## HfO2 (space group P4_2/nmc, #137), under 15 GPa pressure
HSE06@PBE results
theoretical VBM–CBM gap: 6.4 eV
measured: HfO2 (phase not stated) at ambient pressure: band gap 5.8 eV (approximate value)

## rhombohedral KNbO3 (space group R3m, #160), uniaxially strained by -2.4% along [11-20], zero transverse strain
DFT (r2SCAN) results
theoretical VBM–CBM gap: 2.6 eV

## HfO8V3 (space group C222, #21)
LAK results
theoretical VBM–CBM gap: 0.0 eV

## ordered Cd0.5Mg0.5Cl2, freestanding sheet, +1.6% equibiaxial in-plane strain
DFT (LDA) results
theoretical VBM–CBM gap: 3.8 eV

## ordered Cd0.5Zn0.5O (space group P3m1, #156), +1% isotropic strain within the (0001) plane
DFT-PBE results
remark: doubtful: the gap is so narrow that the bands may be crossed or inverted
theoretical VBM–CBM gap: 0.1 eV

## β-SSn, under uniaxial strain of -0.8% in the [001] direction
PBE0@PBE results
remark: doubtful
theoretical VBM–CBM gap: 1.1 eV
measured: unstrained SSn (phase not stated): band gap 1.1 eV (indirect, bulk)

## AlLuO3 (space group I4/mcm, #140)
HSE06@PBE results
theoretical VBM–CBM gap: 5.9 eV

## AuGe3La2Si3 (space group Amm2, #38), under 4 GPa pressure
SCAN results
theoretical VBM–CBM gap: 0.0 eV

## O6Pb2TiZr (space group Pmm2, #25)
hybrid DFT (HSE06) results
theoretical VBM–CBM gap: 3.5 eV

## Co2O4Si (space group Fd-3m, #227), FM
SCAN results
theoretical VBM–CBM gap: 0.0 eV

## Al5As6In (space group P3m1, #156)
DFT (r2SCAN) results
theoretical VBM–CBM gap: 1.3 eV

## MoSSeTe2W (space group P3m1, #156), +1% isotropic strain within the (0001) plane
GW (G0W0 from PBE) results
remark: doubtful
theoretical VBM–CBM gap: 0.7 eV

## zinc-blende AlAs (space group F-43m, #216)
GW (G0W0 from PBE) results
theoretical VBM–CBM gap: 2.1 eV
measured: band gap 2.16 eV (approximate)

## O3PbZr (space group P4mm, #99)
hybrid DFT (HSE06) results
theoretical VBM–CBM gap: 3.2 eV

## β-Sn3N4 (space group P63/m), +1.5% uniaxial strain along [11-20]
DFT-PBE results
theoretical VBM–CBM gap: 0.0 eV
measured: unstrained Sn3N4 (Fd-3m): band gap 1.6 eV (powder, soft X-ray absorption and emission spectroscopy)

## RhRu (space group Cmmm, #65), using the RuAg cell parameters
revPBE results
theoretical VBM–CBM gap: 0.0 eV

## Sr2BiNbO6 (space group Pmm2)
HSE06@PBE results
theoretical VBM–CBM gap: 2.7 eV

## Bi8Se9 (space group R-3m, #166)
r2SCAN+rVV10 results
theoretical VBM–CBM gap: 0.0 eV

## LaAl2GaO6 (space group R3)
GW (G0W0 from PBEsol) results
theoretical VBM–CBM gap: 5.9 eV

## B2GaN2P (space group P3m1, #156), under 15 GPa pressure
TASK results
theoretical VBM–CBM gap: 0.7 eV

## FeSb2 (space group Pnnm, #58)
vdW-DF results
theoretical VBM–CBM gap: 0.0 eV
measured: band gap 0.03 eV (marcasite, single crystal, electrical resistivity)

## Mo2Se3Te5W2 (space group Pm, #6), uniaxially strained by +1.5% along [010], zero transverse strain
rev-vdW-DF2 results
theoretical VBM–CBM gap: 0.0 eV

## B4W (space group Immm, #71), +1.5% (001) biaxial strain, out-of-plane dimension fixed
DFT-PBE results
theoretical VBM–CBM gap: 0.0 eV

## GaSb (space group Cmcm, #63)
PBE+D3(BJ) results
theoretical VBM–CBM gap: 0.0 eV
measured: GaSb (zincblende, F-43m): band gap 0.67 eV (300 K)